First-principles data

Crystal	Space group	Case	Method	Volume per atom [Å³ per atom]	lab value
Pd₅Co₂Fe₃	No. 12	(100) biaxial strain, ε = +1.6%	EAM (force field)	14	-
Sn₂Sr₃O₇	No. 63	-	MACE-MPA-0 (machine-learned potential)	15	volume 14.12 Å³/atom (diffraction)
VHf₃CN₃	No. 107	(001) biaxial strain, ε = +0.5%	PET-OMat-S (machine-learned potential)	11	-
SnAg₂BaS₄	No. 23	-	r²SCAN	25	volume 24.78 Å³/atom (diffraction)